Co2NiSi6 (I4/mmm); DFT-r2SCAN; volume: 12.6 Å³/atom
NiPdSi2 (P21), (100)-plane biaxial strain: +1.5%; PET-OMat-S (machine-learned potential); volume: 13.2 Å³/atom
In3Ga3S2Se4 (Cm); PBE+D3(BJ); volume: 25.7 Å³/atom
Ag2Cu3NiSn2 (Pm), (001)-plane biaxial strain: -2.4%; PET-OMat-S (machine-learned potential); volume: 15.7 Å³/atom
BiCu (P63/mmc); DFT-PBE; volume: 22.0 Å³/atom
Ga2PAs (Pm), -1.2% biaxial strain in the (010) plane; GFN1-xTB (tight binding); volume: 22.8 Å³/atom
Al6NP3Sb2 (P3m1), P = 3 GPa; DFT-r2SCAN; volume: 20.7 Å³/atom
Pb3Sn2CdS6 (P4mm), P = 0.5 GPa; PET-OMat-S (machine-learned potential); volume: 25.3 Å³/atom
Ru4GeC3 (R3m); PET-MAD-S 1.6 (machine-learned potential) (remark: doubtful: it relaxed to a cell whose proportions differ from the given one's by over 8%); volume: 13.1 Å³/atom
Ge3C (Cm); DFT (LDA); volume: 16.2 Å³/atom
KAlMo2O8 (potassium aluminum molybdate) (P-3m1), P = 6 GPa; optB88-vdW; volume: 14.2 Å³/atom
Si2N2O (disilicon dinitride oxide) (Cmc21); MACE-MPA-0 (machine-learned potential); volume: 12.2 Å³/atom [lab value: volume 11.82 Å³/atom (diffraction)]
Fe7Ge4 (P-6m2); DFT-r2SCAN (remark: doubtful); volume: 13.1 Å³/atom
ZnGeS2 (R-3m); DFT-PBE; volume: 18.4 Å³/atom
In4P2AsSb (P-4m2), (001)-plane biaxial strain: +1.5%; GFN1-xTB (tight binding); volume: 28.9 Å³/atom
dolomite-type CaB2SnO6, P = 3 GPa; DFT-PBEsol; volume: 10.8 Å³/atom [lab value: CaB2SnO6 (R-3) at ambient pressure: volume 10.96 Å³/atom (diffraction)]